First-principles data

formula & symmetry & case & functional & remark & result & expt. \\
\hline
L12 PdCu3 & Pm-3m & - & OFR2 & - & V/N 12 A^3/atom & volume 12.56 Å³/atom (diffraction) \\
hafnium zirconate (HfZrO$_{4}$) & #59 & - & r²SCAN & - & E$_{f}$ -3.8 eV/atom & - \\
Cd$_{3}$Zn$_{3}$Se$_{5}$Te & #156 & - & GGA-PBEsol & - & m$_{e}$* 0.06 m₀ & - \\
CsMg$_{4}$SbBi$_{2}$ & #123 & - & mBEEF & - & computed minimum direct band gap 1.026 eV & - \\
La$_{4}$SeS$_{3}$O$_{4}$ & #8 & under 4 GPa & r²SCAN & - & V/N 19 A^3/atom & - \\
ScRhPtSn & #119 & +3% (110) biaxial strain & r²SCAN & - & computed band gap 0.0 eV & - \\
CaY2ZrO6 & R3 & +6.75% shear strain between [0001] and [11-20] & GGA-PBEsol & doubtful & orientationally averaged effective hole mass (harmonic average) 2.426 m₀ & - \\
Ta$_{2}$Sn$_{3}$Se$_{10}$ & #164 & - & vdW-DF3-opt1 & - & N(E) within ~0.4 eV of E$_{F}$ 0.297 states/eV per atom & - \\
B$_{2}$Al$_{5}$As$_{4}$Bi$_{3}$ & #160 & under 2 GPa & SCAN+rVV10 & - & V/N 23 A^3/atom & - \\
CuAuBi$_{2}$Te$_{6}$ & #8 & - & HISS+SOC & doubtful: the gap is so narrow that the bands may be crossed or inverted & computed band gap 0.1 eV & - \\
InGaS3 & P61 & - & r²SCAN & - & orientationally averaged effective hole mass (harmonic average) 1.992 m₀ & - \\
PtNi$_{2}$Cu$_{3}$ & #38 & - & EAM (force field) & - & V/N 12 A^3/atom & - \\
Tl$_{2}$TeCl$_{4}$Br$_{2}$ & #139 & - & GGA-PBEsol & without LO-TO splitting & highest optical phonon frequency at Γ 283 cm-1 & - \\
Y$_{2}$PbSi & #38 & lattice parameters set to Y$_{2}$SiGe values & GGA-PBEsol & - & N(E) within ~0.2 eV of E$_{F}$ 0.451 states/eV per atom; average v$_{F}$ 4.858 10⁵ m/s; Hill-averaged shear modulus G$_{H}$ 61.81 GPa; Young's modulus (Voigt–Reuss–Hill average) 160.4 GPa; Poisson's ratio (Hill) 0.298; isotropic aggregate V$_{P}$ 5.188 km/s & - \\
RhCu4Al5 & C2/m & - & HISS & - & V/N 14 A^3/atom & - \\
BaCoO$_{2}$ & #67 & +1.5% (010) biaxial strain & SevenNet-0 (machine-learned potential) & - & V/N 16 A^3/atom & unstrained BaCoO2 (P3121): volume 16.62 Å³/atom (diffraction) \\
W$_{5}$S$_{6}$ & #163 & - & OFR2 & - & N(E) within ~0.4 eV of E$_{F}$ 0.562 states/eV per atom & - \\
YbPt$_{3}$B$_{2}$ & #191 & - & PET-OMat-S (machine-learned potential) & without LO-TO splitting & highest optical phonon frequency at Γ 518 cm-1 & - \\
LiAgC$_{2}$ & #187 & -3% (0001) biaxial strain & HSE12 & - & computed minimum direct band gap 3.600 eV; orientationally averaged effective hole mass (harmonic average) 1.136 m₀ & - \\
Cu$_{5}$Co$_{2}$Ni$_{5}$ & #12 & - & GGA-PBEsol & - & V/N 11 A^3/atom & - \\
Zr2OsSi2 & C2/m & on the lattice of Zr2FeSi2 & r²SCAN & - & computed band gap 0.0 eV & - \\
Co2NiPt3 & P3m1 & - & MACE-MPA-0 (machine-learned potential) & - & E$_{f}$ 0.0 eV/atom & - \\
TiNbMo$_{2}$N$_{4}$ & #164 & - & MACE-MPA-0 (machine-learned potential) & - & V/N 10 A^3/atom & - \\
Cd2SiTe4 & I-42m & - & r²SCAN & - & m$_{e}$* 0.19 m₀ & - \\
HfS$_{2}$Br$_{2}$ & #12 & +4.5% (001) biaxial strain & HSE06+D3 & - & computed minimum direct band gap 2.569 eV; mean in-plane stress (negative in compression) 3.562 GPa & - \\
CrRu$_{2}$ZnCd & #59 & - & PET-OMat-S (machine-learned potential) & - & V/N 15 A^3/atom & - \\
MgZnO$_{2}$ & #156 & [11$\bar{2}$0] axis strained uniaxially by +3% & GGA-PBEsol & - & strain energy per atom 3.634 meV/atom; longitudinal stress in uniaxial tension (+) or compression (−) 3.307 GPa & - \\
Sr$_{4}$Bi$_{2}$S & #139 & - & r2SCAN0 & - & computed band gap 1.8 eV & - \\
Sb7AlN4P4 & P3m1 & - & DFT-LDA & doubtful: it includes the strain energy of another functional's geometry & E$_{f}$ 0.3 eV/atom & - \\
Ge2Bi2S2Te3 & R3m & +1.6% biaxial strain in the (0001) plane, other dimensions held & HSE & - & computed minimum direct band gap 0.961 eV & - \\
Ga$_{5}$Al$_{3}$Te$_{3}$Se$_{5}$ & #156 & under 0.5 GPa & DFT-LDA & - & m$_{e}$* 0.37 m₀ & - \\
Zr$_{4}$MoGa$_{3}$ & #140 & under 16 GPa & r²SCAN & - & V/N 17 A^3/atom & - \\